Simulation summary

* Al3CuRh2 (space group P4/mmm): LAK formation energy per atom -0.8 eV per atom
* α-AuTi, applied [110]–[001] shear of +3.38%: HSE12 (remark: without LO-TO splitting) highest phonon wavenumber at q = 0 (without LO–TO splitting) 314 cm⁻¹
* GeSi3Sn2 (space group Imm2): GFN1-xTB (tight binding) mean atomic volume 25 Å³/atom
* Na7O6Ta (space group R3): r²SCAN+D3(BJ) (remark: doubtful: it includes the strain energy of another functional's geometry) formation energy per atom -2.0 eV per atom
* BNi (space group C2/m): HISS mean density of states in a window of roughly ±0.4 eV centred on E_F 0.125 states/eV per atom
* Ag2CsNaSe2 (space group P-3m1): PBEsol+D3(BJ) (remark: doubtful: the gap is so narrow that the bands may be inverted) hole effective mass (harmonic mean over directions) 0.100 m_e
* GaInNa2Se4 (space group I-4), pressure: 1 GPa: HSE06 cell parameter a 6.658 angstrom, c 10.02 angstrom, theoretical density 4.087 g cm⁻³, nearest-neighbor distance averaged over all atoms 2.540 angstrom, shortest Ga–neighbor distance in the first coordination shell 2.402 angstrom, longest Ga bond length in the first coordination shell 2.402 angstrom
* Hg2SeTe3Zn2 (space group P3m1), biaxial ε_∥ = -2.4%, (10-10) plane: HSE06 computed smallest direct gap 0.364 eV, energy difference ΔE with respect to the unstrained lattice 9.432 meV/atom, average in-plane stress (σ_xx + σ_yy)/2 (tensile > 0) -2.032 GPa
* AgMo3 (space group Pm-3n): HSE06 lowest Γ-point phonon frequency excluding acoustic modes (imaginary reported as negative) 90.09 cm⁻¹
* ScRh2CuB (space group P4/mmm): PET-MAD-S 1.6 (machine-learned potential) mean atomic volume 13 Å³/atom
* LuSbTeY (space group C2/m): r²SCAN+D3(BJ)-ATM mean density of states in a window of roughly ±0.4 eV centred on E_F 0.384 states/eV per atom, formation energy referenced to the R-3m phases of Y2SbTe and Lu2SbTe -0.199 meV/atom
* Li3NbS3Te (space group R3m), +1% biaxial strain in the (0001) plane: HSE06 computed smallest direct gap 3.371 eV
* BCl (space group P4_2/nmc), pressure: 1.5 GPa: rVV10 mean atomic volume 19 Å³/atom [observed: BCl (P42/nmc) at ambient pressure: volume = 22.29 Å³/atom (diffraction)]
* B3NP2 (space group Imm2), +1.2% uniaxial strain parallel to [001]: GFN1-xTB (tight binding) computed smallest direct gap 2.393 eV
* Hf2Mo (space group I4/mmm), with the lattice vectors of Ti2Mo: PET-OMat-S (machine-learned potential) lowest Γ-point phonon frequency excluding acoustic modes (imaginary reported as negative) 127.2 cm⁻¹
* CoMn2Sn3 (space group Cmmm): r²SCAN computed VBM–CBM gap 0.0 eV